DFT results

S3 Si1 Tl1 (P-31m) (+0.5% biaxial strain in the (0001) plane) was studied in rVV10, where its energy relative to the unstrained cell equals 0.389 meV/atom and its mean in-plane stress, positive in tension equals 0.494 GPa. Within PBEsol, Br4 Hg1 Li2 (I-42m) (at 0.5 GPa) is found to have a lowest optical phonon at the zone centre (negative if imaginary) of 42.99 cm⁻¹, a mean electronic relative permittivity of 3.755, a long-wavelength refractive index (mean over directions) of 1.938 and a birefringence (extraordinary less ordinary index) of -0.009. Within r2SCAN, WC-type molybdenum mononitride (+2.4% shear strain between [11-20] and [0001]) is found to have a density of states within about 0.2 eV of the Fermi level of 0.539 states/eV per atom, a mean Fermi velocity of 6.295 10⁵ m/s, an energy relative to the unstrained cell of 2.030 meV/atom and a shear stress of 2.864 GPa. Within r2SCAN, Cl4 Fr2 I2 Mn1 (I4/mmm) (+1% biaxial strain in the (001) plane) is found to have a net moment of 0.33 μB/atom. C1 N1 Nb3 O1 (Imm2) was studied in r2SCAN, where its mean distance from O to its 5 nearest neighbours equals 2.172 Å. La2 Te1 Ti1 (R-3m) (on the lattice of La2IrTe) was studied in PBEsol+SOC, where its net moment equals 0.49 μB/atom. delta-tungsten carbide (-3% biaxial strain in the (11-20) plane) was studied in PET-MAD-S 1.6 (machine-learned potential), where its volume equals 10.1 Å³/atom. Experiment gives unstrained WC (P-6m2) a volume of 10.32 Å³/atom (diffraction). Within PBEsol, Ag1 Au1 Ga4 In2 La2 (C2) (-1.6% biaxial strain in the (001) plane) is found to have a density of states within about 0.2 eV of the Fermi level of 0.309 states/eV per atom, an energy relative to the unstrained cell of 5.529 meV/atom and a mean in-plane stress, positive in tension of -2.642 GPa. Ga3 Ge4 Zn1 (Imm2) was studied in PBEsol, where its density equals 6.493 g/cm³, its mean distance to the nearest neighbour equals 2.685 Å, its lattice constant a equals 5.513 Å, its lattice constant b equals 9.094 Å, its lattice constant c equals 5.765 Å and its mean distance from the Ge site to its first shell of neighbours equals 2.981 Å. Within r2SCAN, Ta5 W3 (P4/mmm) is found to have a density of states within about 0.2 eV of the Fermi level of 0.867 states/eV per atom. Within LDA, CrB-type YGe is found to have an energy of formation of -1.00 eV/atom. Within PET-OMat-S (machine-learned potential), P1 Rh1 Zr2 (Amm2) is found to have a shear modulus (Hill average) of 54.19 GPa, a Young's modulus (Hill average) of 145.3 GPa, a Poisson's ratio (Hill average) of 0.341, a longitudinal speed of sound in a polycrystal of 5.529 km/s, a transverse speed of sound in a polycrystal of 2.715 km/s and an elastic Debye temperature of 347.2 K. Cs2 Se4 Tl1 V1 (I-42m) (-2.25% uniaxial strain along [110]) was studied in MACE-MPA-0+D3(BJ) (machine-learned potential), where its energy relative to the unstrained cell equals 0.353 meV/atom and its uniaxial stress, positive in tension equals -0.142 GPa. MgIr2Ga (P4/mmm) (-1.5% biaxial strain in the (100) plane) was studied in PBEsol, where its density of states within about 0.2 eV of the Fermi level equals 0.288 states/eV per atom, its mean Fermi velocity equals 8.426 10⁵ m/s, its energy relative to the unstrained cell equals 8.093 meV/atom and its mean in-plane stress, positive in tension equals -6.379 GPa. Hf1 N4 Nb1 Ti2 (Cmmm) was studied in HSE06, where its computed band gap equals 0.00 eV. Cd1 Hg4 Mg2 S7 (R3m) (+0.5% biaxial strain in the (0001) plane) was studied in AM05, where its energy relative to the unstrained cell equals 0.366 meV/atom and its mean in-plane stress, positive in tension equals 0.461 GPa. Within PBEsol, Sn2CuIn (P4/mmm) is found to have a resistivity times mean free path, ρλ (in the basal plane) of 7.979 10⁻¹⁶ Ω m², a resistivity times mean free path, ρλ (along c) of 7.949 10⁻¹⁶ Ω m² and a Poisson's ratio (Hill average) of 0.449. KH2N (P21/m) was studied in PBEsol+D3(BJ), where its mean electronic relative permittivity equals 2.756 and its long-wavelength refractive index (mean over directions) equals 1.660. B1 Te1 Zr2 (R-3m) was studied in HSE12s (remark: without LO-TO splitting), where its top optical phonon equals 520 cm-1. Within LAK, WC-type zirconium monotelluride is found to have a volume of 25.2 Å³/atom. Experiment gives it a volume of 23.63 Å³/atom (diffraction). As1 Ga1 In1 Sb1 (P3m1) was studied in HSE06, where its density of states within about 0.2 eV of the Fermi level equals 0.048 states/eV per atom. Al2 Cu1 Ti1 (Fm-3m) was studied in PBEsol, where its bulk modulus equals 114 GPa. Ca2 La1 Se6 Ta1 (R-3) was studied in PET-OMat-S (machine-learned potential), where its bulk modulus equals 50 GPa. Within PET-OMat-S (machine-learned potential), TiIn3 (I4/mmm) (remark: without LO-TO splitting) is found to have a top optical phonon of 177 cm-1.